Task: estimate the PET-OMat-S (machine-learned potential) result for RuGe2 [Fm-3m].
Answer: arithmetic mean of the Voigt and Reuss shear moduli 21.13 GPa, VRH Young's modulus 59.96 GPa, second-order elastic constant C11 148.8 GPa, second-order elastic constant C12 109.8 GPa, second-order elastic constant C44 22.29 GPa and νH 0.419

Q: What does PET-MAD-S 1.6 (machine-learned potential) give for In4As3P [P-43m]?
A: The average volume per atom is 27.7 A^3/atom.

Q: What does r2SCAN+rVV10 give for ZrSSe [P2/m] (remark: doubtful: it includes the strain energy of another functional's geometry)?
A: The formation enthalpy is -1.72 eV atom⁻¹.

Task: estimate the DFT (PBE) result for Ru4Pt [I4/mmm].
Answer: average volume per atom 14.2 A^3/atom

Task: estimate the DFT (PBEsol) result for an atomically thin sheet of HfVS4.
Answer: unit-cell edge length a 3.401 Å, lattice constant b 5.903 Å, avg. NN distance rNN 2.407 Å, vertical height h between the lowest and highest atoms 2.970 Å, min. S–1NN distance 2.385 Å and distance from sulfur to the furthest atom in its first coordination sphere 2.508 Å

Q: What does PBE+D3(BJ) give for Sb2S3 [C2/m] (-4.5% uniaxial strain along [100], other dimensions held)?
A: The avg. NN distance rNN is 2.510 Å, the min. S–1NN distance is 2.485 Å and the distance from sulfur to the furthest atom in its first coordination sphere is 2.656 Å.

Task: estimate the PET-OMat-S (machine-learned potential) result for wurtzite GaSb [P63mc] (on the lattice of AlSb).
Answer: K0 42 GPa
Experimentally, unstrained GaSb (F-43m) has a bulk modulus of 57 GPa.

Q: What does HSE06@PBE give for an atomically thin sheet of ordered InCl0.5Br0.5 (under an in-plane biaxial strain of +2%)?
A: The theoretical smallest valence-to-conduction band gap at the same k-point is 3.127 eV.

Task: estimate the SevenNet-0 (machine-learned potential) result for V2RuCoSi2 [R-3m].
Answer: average volume per atom 14.6 A^3/atom

Q: What does DFT (PBE) give for CsAlBrF2 [Imm2] (in the CsTlBrF2 lattice)?
A: The avg. NN distance rNN is 2.271 Å and the average of the 4 shortest interatomic distances from the Al site is 2.306 Å.

Task: estimate the DFT (PBEsol) result for AlGaO3 [Pnma].
Answer: theoretical smallest valence-to-conduction band gap at the same k-point 2.835 eV
In experiments on AlGaO3 (alloy, R-3c), the band gap is 6.45 eV (film, XPS energy-loss onset).

Task: estimate the MACE-MPA-0 (machine-learned potential) result for LiLaHfTiO6 [F-43m].
Answer: formation enthalpy -3.21 eV atom⁻¹

Task: estimate the DFT (PBEsol) result for Bi2MnFeO6 [R3] ((0001) biaxial strain, ε = +1.5%).
Answer: net spin moment 0.70 Bohr magnetons per atom

Q: What does PBE0@PBE give for calcium metatantalate [P42/mnm] ((100) biaxial strain, ε = +0.8%)?
A: The theoretical smallest valence-to-conduction band gap at the same k-point is 5.052 eV.

Task: estimate the DFT (PBEsol) result for ordered Ta0.5Nb0.5N [Cm].
Answer: formation enthalpy -1.31 eV atom⁻¹

Task: estimate the WC result for cubic BZO [Pm-3m].
Answer: theoretical smallest valence-to-conduction band gap at the same k-point 3.334 eV
In the lab, BaZrO3 (Pm-3m) shows a smallest direct gap of 4.86 eV (cubic perovskite, UV-visible transmittance).

Q: What does r2SCAN+D3(BJ) give for AlB3As4 [Imm2]?
A: The conduction-band effective mass is 0.21 m_0.

Task: estimate the PBE0@PBE result for MgCdGeSiO6 [R3] ((0001) biaxial strain, ε = +3%).
Answer: theoretical energy band gap 5.07 eV

Task: estimate the TASK result for ZrPtSi [F-43m] ((001) biaxial strain, ε = -1.5%).
Answer: theoretical smallest valence-to-conduction band gap at the same k-point 2.413 eV

Task: estimate the GFN1-xTB (tight binding) result for In5ScN6 [Cm].
Answer: arithmetic mean of the Voigt and Reuss shear moduli 30.35 GPa and VRH Young's modulus 80.26 GPa

Task: estimate the r2SCAN meta-GGA result for AlBNAs [Cm] (in the AlBNP lattice).
Answer: theoretical energy band gap 0.00 eV

Task: estimate the r2SCAN meta-GGA result for ZrWNi [Imma] (AFM, alternating (010) planes).
Answer: average volume per atom 16.2 A^3/atom

Task: estimate the GFN1-xTB (tight binding) result for NbSi4C5 [P3m1] (remark: doubtful: the cell is unstable against strain in DFT).
Answer: K0 177 GPa

Task: estimate the HSE06@PBE result for ordered WS1.5Se0.5 [P3m1].
Answer: theoretical energy band gap 1.28 eV

Q: What does DFT (PBEsol) give for Sr2HfTiO6 [P4/mbm] (remark: doubtful)?
A: The mh* (harmonic average over directions) is 1.718 m_0.

Q: What does DFT (PBEsol) give for Na3Ba3BiP2 [P-6] (+5.4% shear, axes [0001] and [11-20])?
A: The mh* (harmonic average over directions) is 0.228 m_0, the strain energy per atom is 6.670 meV per atom and the shear stress component is 1.299 GPa.

Q: What does DFT (PBEsol) give for alpha-titanium (P = 12 GPa)?
A: The theoretical energy band gap is 0.00 eV.
In experiments on Ti (P63/mmc) at ambient pressure, the band gap is 0 eV (a metal, no gap).

Task: estimate the r2SCAN meta-GGA result for heazlewoodite-type trinickel diselenide.
Answer: mean density of states in a window of roughly ±0.2 eV centred on EF 0.418 states/eV per atom

Task: estimate the DFT (PBEsol) result for Mg6SSe4Te [P3m1].
Answer: mh* (harmonic average over directions) 0.475 m_0

Task: estimate the DFT (PBE) result for a sheet of GeSSe (+1.5% biaxial strain in its plane).
Answer: softest optical mode frequency at q = 0 (negative if unstable) 127.5 cm^-1

Task: estimate the MACE-MPA-0 (machine-learned potential) result for Mg2CdCo3O6 [R3] (remark: not the ground state; without LO-TO splitting).
Answer: highest phonon wavenumber at q = 0 (without LO–TO splitting) 531 cm^-1

Q: What does HSE06@PBE give for cadmium(II) chloride [Pbcn]?
A: The theoretical smallest valence-to-conduction band gap at the same k-point is 3.829 eV.
As measured, CdCl2 (R-3m) has a band gap of 6.4 eV (single crystal, near-normal-incidence reflectance).